Computed values

crystal, space group, case, theory, volume [Å³ per atom], measured
arsenolite (As4O6), Fd-3m, -, r2SCAN+rVV10, 16.3, "volume 16.97 Å³/atom (295 K, diffraction)"
Ga3Rh2Fe3, R3m, -, r2SCAN meta-GGA, 13.1, -
CuRhLa, Imma, -, r2SCAN meta-GGA, 18.3, -
Pt4La2B, P21/m, nonmagnetic calculation, r2SCAN meta-GGA, 20.1, -
AuBr3, P21/c, -, r2SCAN+rVV10, 29.7, volume 30.66 Å³/atom (diffraction)
PdZnLa2O6, P21/c, -, HSE06 hybrid DFT, 12.4, -
Sb2Te2S, Pnma, -, r2SCAN+rVV10, 29.9, -
Tm2S3, Pnma, -, HSE06+D3, 19.6, Tm2S3 (R-3c): volume 24.11 Å³/atom (diffraction)
Sc2ZnO, R-3m, -, r2SCAN meta-GGA, 15.2, -
BiGdS3, R3c, -, r2SCAN meta-GGA, 26.9, -
Rh, Fm-3m, -, r2SCAN meta-GGA, 13.7, volume 13.75 Å³/atom (diffraction)
Tb2Co2In, Cmmm, -, r2SCAN meta-GGA, 21.0, -
Ti3Zr4Pb9O24, I4mm, nonmagnetic calculation, r2SCANh, 13.9, -
CuAlTeSe, I212121, -, HSE06 hybrid DFT, 24.8, -
Ga3CuAs2Se2, P-4m2, -, r2SCANh, 22.2, -
Zn4Yb8Ba5O21, I4/m, -, HSE06 hybrid DFT, 13.8, volume 13.84 Å³/atom (diffraction)
Ta2Nb8C9, C2, no spin, r2SCAN meta-GGA, 11.8, -
ordered MgSe0.5S0.5, P-4m2, -, HSE06 hybrid DFT, 24.5, -
Al6Fe10B, P-31m, -, r2SCAN meta-GGA, 12.2, -
Al28Hf14C35Cl, R3, nonmagnetic calculation, r2SCAN meta-GGA, 11.8, -
Nb4Bi5KO18, Cm, -, r2SCAN meta-GGA, 13.9, -
ordered ZnSn0.5Si0.5P2, I-4, -, HSE06 hybrid DFT, 20.9, -
Bi2TeO6, Cmce, -, r2SCAN meta-GGA, 13.4, -
LaOS, Cmce, -, r2SCAN+rVV10, 19.3, volume 19.43 Å³/atom (diffraction)
AlCaNaSi2O7, P21, -, r2SCAN meta-GGA, 12.2, -
TiCrSbO6, P42nm, -, r2SCAN+U, 10.7, -
PdMgEu, Pnma, -, r2SCAN meta-GGA, 23.4, volume 23.96 Å³/atom (diffraction)
Ti3CP, Cmcm, -, r2SCAN meta-GGA, 13.0, -
In2MgCu2S5, C2221, -, r2SCAN meta-GGA, 21.5, -
Ga11ZnHf4, P4mm, -, r2SCAN meta-GGA, 16.6, -
SnIn2Pr, P4/mmm, -, r2SCAN meta-GGA, 26.6, -
Tl8TeS7O24F8, Cm, -, HSE06 hybrid DFT, 17.9, -